Computed values

compound & symmetry & case & functional & result & lab value \\
\hline
Mg$_4$S$_3$Te & Pm & - & PBE0 & theoretical maximum gap around the Fermi energy 3.605 eV; theoretical HOMO-LUMO gap 3.605 eV & - \\
BaS$_2$ & C2/c & neutral Ba vacancy defect ($\mathrm{Vac_{Ba}}$), 24 atoms/cell & r²SCAN+rVV10 & theoretical maximum gap around the Fermi energy 1.645 eV; theoretical HOMO-LUMO gap 0.000 eV & BaS2 (C2/c): band gap = 2.72 eV (nanostructure, diffuse reflectance) \\
Ge$_7$Si$_5$ & P1 & - & PBEsol & theoretical maximum gap around the Fermi energy 0.466 eV; theoretical HOMO-LUMO gap 0.466 eV & - \\
W$_4$SSe$_7$ & P3m1 & - & LDA & theoretical maximum gap around the Fermi energy 0.683 eV; theoretical HOMO-LUMO gap 0.683 eV & - \\
AlN & - & - & HSE06 & theoretical maximum gap around the Fermi energy 5.486 eV; theoretical HOMO-LUMO gap 5.486 eV & band gap = 6.2 eV (adamantine, 300 K) \\
Ga$_4$SeS$_3$ & P3m1 & Si at the Ga position ($\mathrm{Si_{Ga}}$) (site 3 of 4), 1/16 substitution & PBE+D3(BJ) & theoretical maximum gap around the Fermi energy 1.053 eV; theoretical HOMO-LUMO gap 0.000 eV & - \\
Ge3Si3N8 & P-6 & neutral Si-on-Ge antisite, 28-atom cell & HSE06 & theoretical maximum gap around the Fermi energy 5.089 eV; theoretical HOMO-LUMO gap 5.089 eV & - \\
AlBN2 & P3m1 & under -2% of biaxial strain in the (0001) plane (on the ordered crystal's own axes) & PBEsol+D3(BJ) & theoretical maximum gap around the Fermi energy 3.438 eV; theoretical HOMO-LUMO gap 3.438 eV & - \\
AlInO$_3$ & R3c & neutral In vacancy defect ($\mathrm{Vac_{In}}$), 40 atoms/cell & HSE06 & theoretical maximum gap around the Fermi energy 2.071 eV; theoretical HOMO-LUMO gap 1.474 eV; cell spin magnetic moment 3 μB; largest on-site spin moment 0.671 μB & - \\
Zn$_3$SeTe$_2$ & Cm & Ga at the Zn position ($\mathrm{Ga_{Zn}}$) (site 5 of 6), dopant: Ga, 8.33% & PBEsol & theoretical maximum gap around the Fermi energy 0.747 eV; theoretical HOMO-LUMO gap 0.000 eV & - \\
BiSb$_3$Te$_6$ & - & neutral antisite Sb on the Te sublattice ($\mathrm{Sb_{Te}}$) (site 2 of 6) in a sheet, 20 atoms/cell & LDA & theoretical maximum gap around the Fermi energy 0.641 eV; theoretical HOMO-LUMO gap 0.000 eV & - \\
rutile SnO2 & P42/mnm & - & PBE & theoretical maximum gap around the Fermi energy 0.950 eV; theoretical HOMO-LUMO gap 0.950 eV & band gap = 3.5 eV (approximate) \\
In$_2$GaAlO$_6$ & R3 & neutral O vacancy defect ($\mathrm{Vac_{O}}$) (site 2 of 2), 40 atoms/cell & PBEsol & theoretical maximum gap around the Fermi energy 1.489 eV; theoretical HOMO-LUMO gap 1.489 eV & - \\
NaCrSe$_2$ & R$\bar{3}$m & neutral Cr vacancy defect ($\mathrm{Vac_{Cr}}$), 28 atoms/cell & r²SCAN+rVV10 & theoretical maximum gap around the Fermi energy 0.853 eV; theoretical HOMO-LUMO gap 0.000 eV & - \\
Mg$_3$Zn$_3$S$_5$Se & P3m1 & - & PBEsol0 & theoretical maximum gap around the Fermi energy 3.591 eV; theoretical HOMO-LUMO gap 3.591 eV & - \\
GaAl$_5$N$_6$ & P31m & Si at the N position ($\mathrm{Si_{N}}$) (site 2 of 3), 1/18 substitution & HSE06 & theoretical maximum gap around the Fermi energy 2.053 eV; theoretical HOMO-LUMO gap 0.000 eV; cell spin magnetic moment 1 μB; largest on-site spin moment 0.234 μB & - \\